With HSEsol, we obtain for Sr8AgIn14SbSe16S16 [Pm] a calculated band-gap energy of 1.4 eV. With DFT-r2SCAN, we obtain for BaLu2Se4 [Cmcm] a calculated band-gap energy of 1.4 eV. When TiO2 (I41/amd) is measured, the band gap is 3.2 eV (anatase). Calculations on anatase TiO2 [I41/amd] (start: r²SCAN) with GW (G0W0@r2SCAN) yield a calculated band-gap energy of 3.7 eV. With an optimally tuned hybrid with spin-orbit coupling, we obtain for Li2LaInSe4 [I-42m] a calculated band-gap energy of 2.8 eV.